First-principles data

In6Se3S2 [No. 12] by DFT-PBEsol → density of states N(E) averaged over approximately E_F ± 0.4 eV 0.254 states/eV per atom
WMoMg2Se8 [No. 3] by DFT (r2SCAN) → mass per unit volume 5.627 g/cc, mean NN distance 2.457 Å, a-axis length 5.898 Å, cell parameter along the b axis 7.620 Å, cell parameter along the c axis 6.305 Å, β angle of the conventional unit cell 90.23 deg
indium oxide [No. 12], (001) slab, 6.6 Å thick film by DFT (r2SCAN) → calculated band gap 1.43 eV; vs observed: bulk In2O3 (cubic, Ia-3): band gap 2.8 eV (direct)
Ga3InAu4Sr2 [No. 115], point defect V_Au^{×} (site 3 of 3), 30-atom supercell, referenced to the pure elements by MS1 (remark: doubtful: it includes the strain energy of another functional's geometry) → formation enthalpy 1.68 eV
Hf2CN [R3m] by HSEsol → density of states N(E) averaged over approximately E_F ± 0.4 eV 0.268 states/eV per atom
AlTi2C MAX phase [No. 194], point defect Ca_Ti, on 1 of 16 sublattice sites by DFT (r2SCAN) → density of states N(E) averaged over approximately E_F ± 0.4 eV 0.435 states/eV per atom
barium indate [No. 12], (001) slab, 11.9 Å thick film by hybrid DFT (HSE06) → calculated band gap 2.60 eV; vs observed: Ba2In2O5 (Ima2): optical gap 2.94 eV (at an unstated temperature, by diffuse reflectance spectroscopy, on a polycrystal)
AlPtFeHf [No. 216], (110) slab, 6.6 Å thick film by PBEsol+DMFT → largest long-lived d-shell local moment in the paramagnetic state 1.894 μ_B, largest instantaneous d-shell moment m_inst 2.357 μ_B, quasiparticle mass enhancement 3.529
SnTiTe4 [No. 36] by optB88-vdW (remark: doubtful: the gap is so narrow that the bands may be crossed or inverted) → calculated band gap 0.03 eV
W2TaS3Se3 [No. 8] by HSEsol → density of states N(E) averaged over approximately E_F ± 0.2 eV 0.236 states/eV per atom
CuSc6Te2 [No. 189] by DFT (r2SCAN) → volume per atom 21.9 Å³/atom
VZr2CN2 [No. 156], point defect Mo_V, on 1 of 4 sublattice sites by MACE-MPA-0 (machine-learned potential) → substitution energy 0.50 eV